Calculated properties

We ran r2SCAN meta-GGA on BaAuSi2P3 (P21/m) and found that its density is 4.860 g cm⁻³, its mean nearest-neighbor separation is 2.433 Å, its a is 4.723 Å, its cell length b is 10.48 Å, its c-axis lattice parameter is 6.994 Å and its conventional-cell β is 107.4 degrees.

We ran HSE06 hybrid DFT on YCo2Sn (Fm-3m) and found that its DOS within ~0.2 eV of E_F is 0.350 states/eV per atom, its spin polarization near the Fermi level is -54.11 % and its largest local magnetic moment (spin contribution) is 1.863 μ_B.

When LaAuAl5 (P4/mmm) is calculated with SCAN+rVV10, the mean atomic volume is 20 A^3/atom.

We ran GAM on LaCa4Mg (P4/mmm) (remark: doubtful) and found that its DOS within ~0.2 eV of E_F is 1.794 states/eV per atom.

When KLi2P (R3m) is calculated with GGA-PBEsol, the mean atomic volume is 23 A^3/atom.

When ScAgO2 (P63/mmc) is calculated with GGA-PBEsol, the a is 3.189 Å, the c-axis lattice parameter is 12.29 Å, the density is 5.668 g cm⁻³, the mean nearest-neighbor separation is 2.068 Å, the minimum distance from O to its nearest neighbors is 2.056 Å and the longest O–X distance (X = first-shell neighbor) is 2.104 Å.

We ran WC on SrAuSb (P-6m2) and found that its DOS within ~0.2 eV of E_F is 0.199 states/eV per atom.

When Bi3SbS4Te2 (Cm) is calculated with PET-OMAD-S+D3(BJ) (machine-learned potential), the E_f is -0.4 eV atom⁻¹.

When SC16 gallium(III) arsenide (+2% uniaxial deformation along [001]) is calculated with GFN1-xTB (tight binding), the mean atomic volume is 22 A^3/atom. Experimentally, unstrained GaAs (F-43m) has a volume of 22.59 Å³/atom (diffraction).

When AlB2-type HfB2 (P6/mmm) is calculated with RPA@r2SCAN, the E_f is -1.0 eV atom⁻¹. Experiment gives it a formation enthalpy of -328.5 kJ/mol (298 K, fluorine bomb calorimetry).

We ran r2SCAN meta-GGA on TiMo2TaSi4 (Pmm2) and found that its lowest zone-centre optic mode frequency (negative when imaginary) is 55.40 cm⁻¹.

We ran r2SCAN meta-GGA on IrNiCu2 (P4mm) and found that its a is 2.620 Å, its c-axis lattice parameter is 7.006 Å, its density is 13.05 g cm⁻³ and its mean nearest-neighbor separation is 2.513 Å.

When tin(IV) sulfide (R-3m) is calculated with r2SCAN meta-GGA, the computed E_g^dir is 1.609 eV. Experiment gives SnS2 (CdI2 type (C6), P-3m1) a smallest direct gap of 2.88 eV (direct transition, optical absorption).

When Fe4Al3 (I4/mmm) (under uniaxial strain of +4.5% in the [001] direction, other dimensions fixed) is calculated with GGA-PBEsol, the DOS within ~0.2 eV of E_F is 0.685 states/eV per atom, the spin polarization near the Fermi level is -21.23 %, the largest local magnetic moment (spin contribution) is 2.125 μ_B, the strain energy per atom is 12.80 meV/atom and the axial stress under uniaxial loading (tensile positive) is 7.029 GPa.

When chalcopyrite MgSiAs2 (I-42d) is calculated with r2SCAN meta-GGA, the mean atomic volume is 23 A^3/atom.

We ran MACE-MPA-0 (machine-learned potential) on Hf2AlSi2 (Immm) and found that its lowest zone-centre optic mode frequency (negative when imaginary) is 69.28 cm⁻¹.

We ran GGA-PBEsol on Pb2BO3Br (P321) and found that its hole effective mass (harmonic mean over directions) is 1.069 m_e, its arithmetic mean of the Voigt and Reuss shear moduli is 15.17 GPa, its Young's modulus E in the Hill approximation is 39.46 GPa, its c11 is 72.12 GPa and its c12 is 41.54 GPa.

We ran HSE06 hybrid DFT on In3AlSb2As2 (C2) (under an applied pressure of 2 GPa) and found that its computed VBM–CBM gap is 1.0 eV.

When CrVO4-type InPO4 (Cmcm) is calculated with r2SCAN+D3(BJ) (remark: doubtful: it relaxed to a cell whose proportions differ from the given one's by over 8%), the computed VBM–CBM gap is 3.2 eV. Experiment gives InPO4 (Cmcm) a band gap of 4.5 eV (orthorhombic).

We ran AM05 on TiRhCu (C2/c) and found that its DOS within ~0.2 eV of E_F is 0.505 states/eV per atom.

When cubic double perovskite strontium aluminum niobate (+0.5% (110) biaxial strain) is calculated with GGA-PBEsol, the mean atomic volume is 12 A^3/atom.

When SrIrGe2 (R-3m) is calculated with r2SCAN meta-GGA, the lowest zone-centre optic mode frequency (negative when imaginary) is 49.70 cm⁻¹.

When ZrHfZn4 (F-43m) is calculated with GGA-PBEsol (remark: without LO-TO splitting), the maximum zone-center phonon frequency (no LO-TO splitting) is 282 cm⁻¹.

We ran GGA-PBEsol on ScIn2N3 (P-3m1) and found that its Debye temperature Θ_D from the average sound velocity is 561.3 K.